[r2SCAN meta-GGA] Eu2TeF2 [I4/mmm]: atomic volume = 22.1 A^3/atom
[r2SCAN meta-GGA] alpha-Bi(SeO3)Cl: atomic volume = 18.8 A^3/atom; vs experimental value: Bi(SeO3)Cl (Pna21): volume = 18.27 Å³/atom (diffraction)
[r2SCAN meta-GGA] LaLuNi2Al4 [Amm2]: atomic volume = 18.4 A^3/atom
[r2SCAN meta-GGA] NaLaCr2O8 [I-4m2]: atomic volume = 14.5 A^3/atom
[r2SCAN meta-GGA] Sr6Pt2Au [P-31m]: atomic volume = 38.9 A^3/atom
[r2SCAN+rVV10] RbTlPbBr6 [P312]: atomic volume = 38.4 A^3/atom
[r2SCAN+rVV10] C16H18AuCl2NO2 [P-1]: atomic volume = 10.1 A^3/atom
[r2SCAN meta-GGA] Ca2PdSi2 [P4/mbm]: atomic volume = 20.3 A^3/atom
[r2SCAN meta-GGA] Ag3Zn8 [C2/m]: atomic volume = 14.8 A^3/atom
[r2SCAN meta-GGA] ScZrTiAl [P4/nmm]: atomic volume = 19.7 A^3/atom
[r2SCAN meta-GGA] Hf2PdPt3 [P4mm]: atomic volume = 17.1 A^3/atom
[r2SCAN meta-GGA] LaPd2Zn9 [I41/amd]: atomic volume = 16.0 A^3/atom
[r2SCAN meta-GGA] YV2Ga4 [I4/mmm]: atomic volume = 16.6 A^3/atom
[r2SCAN meta-GGA] Hf2TiNi9 [P4/mmm]: atomic volume = 12.2 A^3/atom
[r2SCAN meta-GGA] CuZnAs [F-43m]: atomic volume = 15.9 A^3/atom
[r2SCAN meta-GGA] Zn4GaAl5 [C2/m]: atomic volume = 16.0 A^3/atom
[r2SCAN meta-GGA] Ca2GaSi [P21/m]: atomic volume = 25.0 A^3/atom
[r2SCAN meta-GGA] SrCr6Ge6 [Amm2]: atomic volume = 16.6 A^3/atom
[r2SCAN meta-GGA] Mg3Ru2PdSn3 [P-62m]: atomic volume = 17.7 A^3/atom
[r2SCAN meta-GGA] AuGe2SiP4 [Fmm2]: atomic volume = 20.1 A^3/atom
[r2SCAN+U] KGdFeO3 [Cmcm]: atomic volume = 17.3 A^3/atom
[r2SCAN meta-GGA] Ca3Mg4In4 [Immm]: atomic volume = 27.0 A^3/atom
[r2SCAN meta-GGA] BaYSn [P4/nmm]: atomic volume = 37.8 A^3/atom
[r2SCAN+rVV10] C2H8ClNS [P21/c]: atomic volume = 10.3 A^3/atom; vs experimental value: volume = 10.78 Å³/atom (173 K, diffraction)
[r2SCAN meta-GGA] Sr6NiPt [P-31c]: atomic volume = 41.9 A^3/atom
[r2SCAN meta-GGA] FrPO2N2H4 [P43212]: atomic volume = 12.7 A^3/atom
[r2SCAN+rVV10] Ca5Au2Sb5 [C2/m]: atomic volume = 27.4 A^3/atom
[r2SCAN+rVV10] K2TlBiI6 [R3]: atomic volume = 46.2 A^3/atom
[r2SCAN+rVV10] Y3BiSe6 [Cmc21]: atomic volume = 27.1 A^3/atom
[r2SCAN+rVV10] Na4PaNp3Se8 [R-3m]: atomic volume = 26.2 A^3/atom
[r2SCAN meta-GGA] Zr2Ni3PtSi4 [P-4m2]: atomic volume = 14.1 A^3/atom
[r2SCAN+U] Rb4AcNp3O12 [C2/m]: atomic volume = 17.1 A^3/atom